DFT results

Crystal & Space group & Case & Method & Atomic volume [Å³ per atom] & experiment \\
\hline
MgHgS$_{2}$ & P$\bar{4}$m2 & [100] axis strained uniaxially by -2% & WC & 23.9 & - \\
CsNa2RhCl6 & R-3, No. 148 & under 6 GPa pressure & LDA & 21.7 & - \\
MgGa$_{2}$S$_{3}$Se & P1 & - & HSE06 & 23.3 & - \\
PdRuF6 & R-3 & - & r2SCAN & 13.0 & - \\
Ir2Si & Fm-3m & - & PBEsol & 14.6 & - \\
Ta$_{2}$NbMo$_{3}$C$_{3}$ & P3m1 & - & PET-OMat-S (machine-learned potential) & 13.3 & - \\
Ga$_{3}$P$_{2}$Sb & I$\bar{4}$m2 & under an applied pressure of 3 GPa & LDA & 21.6 & - \\
LaCu$_{3}$Al$_{2}$ & P6/mmm & - & PBEsol & 16.5 & - \\
Zn$_{2}$Hg$_{2}$SeTe$_{3}$ & P3m1 & - & HSE06 & 30.7 & - \\
TaS & P6$_{3}$/mmc & - & mBEEF & 14.9 & - \\
RbKTl2Br4 & P2/m & - & mBEEF & 39.6 & - \\
VRu2Si & P4/mmm & - & PET-MAD-S 1.6 (machine-learned potential) & 12.8 & - \\
MgPbCdSnTe$_{4}$ & P2/m & - & PBEsol & 29.4 & - \\
L21 Rh$_{2}$CuSn & - & - & PBEsol & 14.4 & volume 14.51 Å³/atom (diffraction) \\
HfZrPb & P4/nmm & - & PBEsol & 22.8 & - \\
InGa$_{2}$AlSb$_{4}$ & P$\bar{4}$2m & ε$_{biax}$ = +2% in the (001) plane & HSE06 & 31.1 & - \\